Computed values

Ag$_3$PS$_4$ (silver orthothiophosphate) (P$\bar{4}$3m), under biaxial strain of +1% in the (111) plane | mBJ | theoretical band gap 1.1 eV [experiment: unstrained Ag3PS4 (Pmn21): optical gap = 2.43 eV (at room temperature, by diffuse reflectance)]
AuK$_5$O$_2$Se (P4/mmm), fixed K$_5$AuO$_2$Te cell | DFT-HSE06 | theoretical band gap 2.6 eV
Au3Ag (Pmm2) | AM05 | theoretical band gap 0.0 eV
AlCoBa$_2$ (R3m), fixed Ba$_2$CoGa cell | BEEF-vdW | theoretical band gap 0.0 eV
Co2GaAl (Fm-3m) | DFT-HSE06 | theoretical band gap 0.0 eV
SnB$_2$TiS$_6$ (R$\bar{3}$), under biaxial strain of +0.5% in the (0001) plane | DFT (LDA) | theoretical band gap 0.0 eV
ZrHfSi$_2$As$_2$ (P4mm) | optPBE-vdW | theoretical band gap 0.0 eV
β-SeO2 (Pmc21), +0.8% biaxial strain in the (001) plane | optB88-vdW | theoretical band gap 3.3 eV
SnHfSSe$_3$ (Cm) | evGW0@r²SCAN | theoretical band gap 1.6 eV
Cs6OTeS (P3m1) | PBEsol+D3(BJ) | theoretical band gap 2.1 eV
AlInScN$_3$ (P3m1) | DFT-HSE06 | theoretical band gap 2.9 eV
BaPdGe3 (Fmm2) | vdW-DF2 | theoretical band gap 0.0 eV
corundum-type diindium trisulfide, +3% shear, axes [0001] and [1$\bar{1}$00] | DFT-PBEsol | theoretical band gap 0.5 eV [experiment: unstrained In2S3 (β, I41/amd): band gap = 2.0 eV]
Ag$_2$GeMoN$_4$ (I$\bar{4}$), fixed Na$_2$GeMoN$_4$ cell | DFT-r2SCAN | theoretical band gap 1.2 eV
SeS2 (P1) | HSE06+D3 | theoretical band gap 2.8 eV
GaIn$_2$P$_3$ (P3m1), under biaxial strain of -1.5% in the (0001) plane | DD-RSH-CAM | theoretical band gap 1.4 eV
Cd2AsCl (I-42d) | PBEsol+D3 | theoretical band gap 0.6 eV
Al2NP (Cm), -3% uniaxial strain along [100], other dimensions held | sX-LDA | theoretical band gap 0.6 eV
Ga$_2$BP$_3$ (P3m1), fixed Ga$_2$BAs$_3$ cell | HSE03 | theoretical band gap 1.2 eV
rock-salt BaO (Fm-3m) | DD-r²SCANH | theoretical band gap 4.2 eV [experiment: band gap = 4.0 eV (rocksalt)]
ZnNb$_6$Ta (Pm$\bar{3}$) | BEEF-vdW | theoretical band gap 0.0 eV
B2 MnPd (Pm-3m), +2.4% biaxial strain in the (001) plane | PBEsol+DMFT (remark: not the ground state) | theoretical band gap 0.0 eV [experiment: unstrained MnPd (P4/mmm): band gap = 0 eV (metallic, no gap)]
LaPt3Cu2 (P6/mmm), on the lattice of LaNi3Cu2 | r²SCAN+rVV10 | theoretical band gap 0.0 eV
AlGaB$_2$As$_4$ (Pm) | DFT-HSE06 | theoretical band gap 1.1 eV
GaO (gallium(II) oxide) (Imm2), +1% strain applied along the [010] axis | revPBE0 | theoretical band gap 3.5 eV
In$_6$Sb$_3$Te$_2$Se (C2/m) | DFT-HSE06 | theoretical band gap 0.0 eV
Cd3Zn2Te5 (I-4m2) | r²SCAN+rVV10 | theoretical band gap 1.3 eV [experiment: Zn0.40Cd0.60Te (alloy, F-43m): band gap = 1.84 eV (film, 4.5 K, exciton photoluminescence plus binding energy)]
HfWGaC (P-3m1) | DFT-HSE06 | theoretical band gap 0.0 eV
BaBe2PAs (I4mm) | DFT-HSE06 | theoretical band gap 0.7 eV
InTlSeCl$_6$ (I$\bar{4}$) | N12-SX | theoretical band gap 3.0 eV
AlCuNiTi (P$\bar{6}$m2), fixed ZrNiCuAl cell | DFT-PBEsol | theoretical band gap 0.0 eV
Sr$_8$N$_4$Se (F$\bar{4}$3m) | r²SCAN+D3(BJ)-ATM | theoretical band gap 0.8 eV